Computed values

| formula | space group | theory | elastic constant C44 [GPa] | Poisson's ratio (Voigt–Reuss–Hill average) | longitudinal wave velocity of the polycrystalline aggregate [km s⁻¹] | speed of sound (shear waves, polycrystal) [km s⁻¹] | elastic-constant Debye temperature TD [K] | experiment |
|---|---|---|---|---|---|---|---|---|
| TaSiC2 | R3m | PET-OMAD-S (machine-learned potential) | 55.99 | 0.311 | 6.387 | 3.343 | 483.5 | - |
| PdS (palladium sulfide) | P4₂/mmc, no. 131 | PET-OMAD-S (machine-learned potential) | 13.64 | 0.419 | 4.538 | 1.690 | 216.5 | - |
| AlB2-type zirconium diboride | - | PET-OMAD-S (machine-learned potential) | 222.7 | 0.151 | 8.885 | 5.698 | 862.6 | C44 247.5 GPa (single crystal, 300 K), Poisson's ratio 0.11 (polycrystal), Debye temperature 585 K (calorimetric, low temperature, acoustic modes only convention, low-temperature heat capacity) |
| rock-salt niobium carbide | - | PBE | 167.3 | 0.226 | 8.603 | 5.121 | 753.1 | C44 150 GPa (rock salt, single crystal), Poisson's ratio 0.22 (cubic, 293 K), Debye temperature 742 K (from elastic constants, per gram-atom of alloy) |